Simulation summary

[PBEsol] HfGeSi₄N₈ [Pm, No. 6]: hole effective mass mh* harmonically averaged over directions = 1.267 mₑ
[r2SCAN+rVV10] TaMnAu6 [C2/m]: theoretical energy band gap = 0.00 eV
[PBEsol] LiScNbCoCu₂Al₃ [Pm, No. 6]: bulk modulus B = 108 GPa
[r2SCAN+rVV10] SrGe2I6 [C2/m] (remark: doubtful: two programs disagree under rev-vdW-DF2): hole effective mass mh* harmonically averaged over directions = 1.189 mₑ
[r2SCAN] wurtzite MgS, wurtzite starting geometry (remark: doubtful: two programs disagree under PBEsol; without LO-TO splitting): highest optical phonon frequency at Γ = 340 cm⁻¹ [measured: MgS (Fm-3m): highest zone-centre phonon 240 cm⁻¹ (infrared spectroscopy)]
[optB88-vdW] Ti5Mg2 [C2/m]: electronic density of states near the Fermi level (within about 0.2 eV) = 1.368 states/eV per atom
[vdW-DF-cx] K₄IrS₄ [C2/m, No. 12] (remark: not the ground state): electronic density of states near the Fermi level (within about 0.2 eV) = 0.554 states/eV per atom, spin polarization near the Fermi level = -62.32 %, largest single-site spin moment (m_max) = 1.111 Bohr magnetons
[PET-OMat-S (machine-learned potential)] MoRu₂ [C2/m, No. 12], uniaxial strain ε = +1% along [100]: atomic volume = 14.5 Å³/atom
[HSE06] SrMg₂Nb₂O₈ [R3m, No. 160]: atomic volume = 13.9 Å³/atom
[PBEsol] BeCd₄S₅ [R3m, No. 160]: hole effective mass mh* harmonically averaged over directions = 0.362 mₑ
[PBEsol] CoAgSn₆ [R3̄, No. 148]: theoretical energy band gap = 0.00 eV
[HSE06] GeSiCSn [I2₁2₁2₁, No. 24], uniaxial strain ε = +1% along [010]: theoretical direct gap Eg,dir = 1.440 eV, hole effective mass mh* harmonically averaged over directions = 0.533 mₑ, E_strained − E_unstrained = 0.863 meV atom⁻¹, uniaxial stress (tension positive) = 1.584 GPa
[M06-SX] MgHg₃S₄ [R3m, No. 160]: theoretical energy band gap = 1.10 eV
[MS-B86bl] TiTe₂ [P6₃mc, No. 186]: electronic density of states near the Fermi level (within about 0.2 eV) = 0.439 states/eV per atom
[r2SCAN] BeZnTe₂ [Pm, No. 6], Pm site ordering, fraction of unlike pairs = 50%: relative energy vs. Pna21 ordering = 11.36 meV atom⁻¹
[r2SCAN+D3(BJ)] CB4Cl6O [R3m], at 1.5 GPa (remark: doubtful): hole effective mass mh* harmonically averaged over directions = 5.654 mₑ
[vdW-DF-C09] Hf2PtS4Te2 [P3m1] (remark: doubtful: it includes the strain energy of another functional's geometry): ΔEf = -1.20 eV per atom
[HSE06] AgLi₂IrH₆ [P3̄m1, No. 164]: atomic volume = 10.8 Å³/atom
[HSE06] V2AlC MAX phase [P63/mmc]: theoretical energy band gap = 0.00 eV [measured: band gap 0 eV (MAX phase, a metal, no gap)]
[r2SCAN] InPbI₃ [Cmcm, No. 63]: ρ = 5.577 g/cc, average nearest-neighbor distance = 3.276 Å, unit-cell parameter a = 4.659 Å, b = 15.13 Å, unit cell dimension c = 11.88 Å, ⟨d⟩ from the In site to its 8 NNs = 3.679 Å
[r2SCAN] α-Sr₂VO₄ [I4/mmm, No. 139], -1.5% (100) biaxial strain: net magnetic moment μ = 0.14 μB/atom
[HSE06] Mg3Ga2P4 [C2/c], at 6 GPa: atomic volume = 18.3 Å³/atom
[PBEsol] Ir₃Cu₅ [P4mm, No. 99]: ΔEf = 0.15 eV per atom
[HSE06] Ba₂CuPd₃Zn₄ [C222, No. 21], +2% [100] uniaxial strain, lateral dimensions fixed: theoretical energy band gap = 0.00 eV
[PET-OMat-S (machine-learned potential)] B20 CoGe [P213]: atomic volume = 12.5 Å³/atom
[PBEsol] YAlO₂S [P4mm, No. 99], -2.4% (001) biaxial strain: atomic volume = 14.0 Å³/atom
[PBEsol] Co₃Pt₅ [P4/mmm, No. 123]: electronic density of states near the Fermi level (within about 0.2 eV) = 0.993 states/eV per atom, spin polarization near the Fermi level = -52.85 %, largest single-site spin moment (m_max) = 1.942 Bohr magnetons, orbital moment m_orb of the most strongly magnetic element = 0.062 Bohr magnetons, shear modulus (VRH average) = 118.3 GPa, E_VRH = 308.3 GPa
[PBEsol] In8Bi2AsP3 [Pm]: bulk modulus B = 56 GPa
[HSE06] PbMg2S3 [P3m1]: ρ = 3.709 g/cc, average nearest-neighbor distance = 2.514 Å, unit-cell parameter a = 4.073 Å, unit cell dimension c = 10.97 Å, ⟨d⟩ from the Mg site to its 4 NNs = 2.469 Å
[r2SCAN+D3(BJ)] ZrV₂SnSe₈ [P3̄m1, No. 164], FM ordering: ΔEf = -0.86 eV per atom
[r2SCAN] Mg₂SnSiN₄ [I4̄, No. 82], -1.5% (001) biaxial strain: E_strained − E_unstrained = 2.927 meV atom⁻¹, average in-plane normal stress (+ tensile, − compressive) = -2.628 GPa
[r2SCAN] CdCrF₆ [R3̄, No. 148]: largest single-site spin moment (m_max) = 1.726 Bohr magnetons